Crystal, Space group, System, Functional, Volume [Å³/atom], expt.
Zr3Zn, I4/mmm, -, PET-OMAD-S (machine-learned potential), 20, -
ordered ScP₀.₂₅Sb₀.₇₅, Cmmm, -, HSE, 24, -
ordered Ge₀.₇₅Sn₀.₂₅, P-4m2, -, GGA-PBEsol, 26, -
VRh, Cmmm, -, PET-OMAD-S (machine-learned potential), 13, VRh (P4/mmm): volume 13.58 Å³/atom (diffraction)
LiLa2NbO6, P21/c, -, r²SCAN+rVV10, 13, -
Zn₆STe₅, C222, -, GGA-PBEsol, 26, -
ordered MgS₀.₂₅Se₀.₇₅, Pm-3m, uniaxial [110] strain of -0.8%, BLYP, 21, -
ordered Ga₀.₆₂₅Al₀.₃₇₅Sb, P3m1, -, GGA-PBEsol, 29, -
Ba₂CaTa₂O₈, R-3m, -, r²SCAN, 17, -
ScNi₅, F-43m, -, HSE, 12, ScNi5 (P6/mmm): volume 12.34 Å³/atom (diffraction)
CdZrPbO₅, P-1, -, SevenNet-0 (machine-learned potential), 14, -
PtAg, P6₃/mmc, -, SG4, 16, -
ordered ScTe₀.₅Se₀.₅, P6₃/mmc, -, r²SCAN-L, 23, -
ordered ZnS₀.₆₂₅Te₀.₃₇₅, P3m1, -, r²SCAN, 23, -
KAuO₂ (potassium aurate), Cmcm, (001) plane strained biaxially by -0.75%, r²SCAN, 19, unstrained KAuO2 (Pmmm): volume 15.75 Å³/atom (diffraction)
In₅GaSe₃S₃, P3m1, (0001) plane strained biaxially by +0.75%, HSE06+D3(BJ), 26, -
Ti₃W₃Ge₂Si, P-62m, -, r²SCAN, 15, -
W₂Cr₃Si, Amm2, -, r²SCAN, 13, -
InGaBP₃, P6₃mc, -, GGA-PBEsol, 19, -
ScAlWO6, P-31c, -, r²SCAN, 10, -
CoZn3Te4, P-42m, -, PET-OMat-S (machine-learned potential), 29, -
ordered Zr₀.₅Hf₀.₅SeTe, P2/m, -, r²SCAN+rVV10, 28, -
Ag₂ZnGeS₂Se₂, Fmm2, -, AM05, 23, -
TiHfB2, Amm2, -, OFR2, 12, -